Calculated properties

CuGa5Te8 (C2, no. 5), neutral V(Ga) center (site 1 of 4), 42-atom supercell by DFT-r2SCAN → mean outward shift of the defect site's first shell of neighbours -0.128 Å, largest shift of a host atom 0.153 Å
MgSn3O4 (C2/m) by HSE06+D3 → mean spacing of the layers 4.806 Å
BaBi4O6Br2 (I4/mmm), N substituting for O (next to 2 Bi), 1 in 12 by PBEsol+D3(BJ) → density of states within about 0.4 eV of the Fermi level 0.201 states/eV per atom
HfMoNb2 (P4/mmm, no. 123) by PET-MAD-S 1.6 (machine-learned potential) → bulk modulus 132 GPa
ordered V3W0.5Mo0.5 (Amm2, no. 38) by optB88-vdW → density of states within about 0.4 eV of the Fermi level 1.301 states/eV per atom
Ca2Al3 (Fdd2) by DFT-HSE06 → calculated band gap 0.00 eV
C5MoSi2Ta2 (P3m1, no. 156) by PET-MAD-S 1.6 (machine-learned potential) → energy of formation 0.05 eV per atom
Al5GaN3P3 (P3m1, no. 156), Hg(Ga) center, on 1 of 4 sublattice sites by DFT-r2SCAN → lattice constant a 3.466 Å, lattice constant c 17.33 Å, mean distance from the doped site to its 4 nearest neighbours 2.431 Å, change in volume per atom 0.352 %
α-trizinc diphosphide (P42/nmc, no. 137), Mo(Zn) center (site 3 of 3), on 1 of 24 sublattice sites by r2SCANh → calculated widest gap near the Fermi level 0.444 eV, calculated gap between filled and empty levels 0.444 eV [experiment: undoped Zn3P2 (P42/nmc): band gap = 1.51 eV (300 K)]
B3Nb2 (C2/c, no. 15), Ga(B) center (site 1 of 3), on 1 of 30 sublattice sites by HSE12 → density of states within about 0.4 eV of the Fermi level 0.226 states/eV per atom
gallium orthoniobate (P2/c, no. 13), (010) surface plane, d_slab = 11.1 Å by DFT-HSE06 → surface energy 1.12 J/m²
F6RuTl (R-3m, no. 166), (11-20) surface plane, d_slab = 11.5 Å by DFT-PBEsol → net moment 0.38 μB per atom
ThPbI5Br (Cc) by DFT-PBEsol → energy of formation -1.23 eV per atom
zirconium oxide (Pca21, no. 29), (110) surface plane, d_slab = 3.6 Å by SevenNet-0 (machine-learned potential) → surface energy 0.97 J/m² [experiment: ZrO2 (monoclinic, P21/c): mean surface energy = 3.4 J/m² (surface enthalpy, anhydrous surface, averaged over facets, calorimetry on nanoparticles)]
AuIr2Ti2 (P4/mbm, no. 127), neutral Ir(i) center, 30-atom supercell by DFT (LDA) → density of states within about 0.4 eV of the Fermi level 0.590 states/eV per atom
AgPd8 (I4/mmm, no. 139), (110) surface plane, d_slab = 11.7 Å by PBEsol+DMFT → largest lasting moment of a d shell in the paramagnet 0.129 μB, largest instantaneous moment of a d shell 0.727 μB, mass enhancement of the quasiparticles 1.265
W3Mo2 (R-3m) by DFT-r2SCAN → lattice constant a 4.478 Å, lattice constant c 13.70 Å, density 15.56 g/cm³, mean distance to the nearest neighbour 2.739 Å, shortest distance between two atoms 2.738 Å
Cl4Cs2Mg (I4/mmm, no. 139), (100) surface plane, d_slab = 12.6 Å by DFT (LDA) → electron affinity 2.07 eV
In3GaAs3Sb (Pmm2), Si substituting for As (next to 2 Ga and 2 In), 1 in 12 by PET-OMAD-S (machine-learned potential) → substitution energy 1.06 eV
AcAt3, (0001) film, about 12 Å thick, with I for the outermost At by optB86b-vdW → calculated smallest direct gap 2.382 eV
CaN6 (Fddd, no. 70) by DFT-PBEsol → calculated widest gap near the Fermi level 3.427 eV, calculated gap between filled and empty levels 3.427 eV
Al4CuNiRu2 (I4mm, no. 107), (100) surface plane, d_slab = 10.0 Å by r2SCAN+rVV10 → work function 4.99 eV
ordered NpOI0.25Br0.75 (I4mm, no. 107) by rev-vdW-DF2 → density 8.949 g/cm³, mean distance to the nearest neighbour 2.604 Å, lattice constant a 5.560 Å, lattice constant c 16.55 Å, mean distance from I to its 17 nearest neighbours 3.678 Å, mean distance from Br to its 17 nearest neighbours 3.611 Å
Cr8GaTa3 (P3m1, no. 156) by revTPSS → density of states within about 0.4 eV of the Fermi level 0.803 states/eV per atom
Al3CuNiPt3 (I4mm, no. 107) by DFT-PBEsol → energy of formation -0.49 eV per atom
In7MgSr2 (P-4m2, no. 115), Zn(In) center (site 2 of 5), on 1 of 28 sublattice sites by DFT-r2SCAN → substitution energy 0.06 eV
SiSe2 (P21/c), Sb substituting for Se (site 2 of 4), 1 in 16 by r2SCAN+D3(BJ) → net spin moment of the cell 1 μB, largest spin moment on one atom 0.331 μB
Hg2S6SeZn5 (P1, no. 1), neutral V(Zn) center (site 3 of 5), relative to the pure elements, supercell of 28 atoms by PET-OMat-S (machine-learned potential) → defect formation energy 3.66 eV
ordered Mg0.5Zn1.5MnSe3 (P-62m, no. 189) by DFT-r2SCAN → density of states within about 0.4 eV of the Fermi level 0.038 states/eV per atom, spin polarisation near the Fermi level 86.17 %, largest spin moment on one atom 4.429 μB
Mg3PtPd (Cmcm), (010) surface, 15.9 Å film by DFT-PBEsol → density of states within about 0.2 eV of the Fermi level 0.369 states/eV per atom
AuCoSn4 (P4/mmm, no. 123) by MACE-MPA-0 (machine-learned potential) → shear modulus (Hill average) 22.19 GPa, Young's modulus (Hill average) 60.78 GPa, elastic constant C11 107.8 GPa, elastic constant C12 63.01 GPa, elastic constant C13 56.97 GPa, elastic constant C33 131.7 GPa
Si (C2/m), (001) surface, 12.5 Å film, hydrogen-capped by DFT-PBEsol → surface energy relative to the bulk and H2 molecules 0.121 J/m²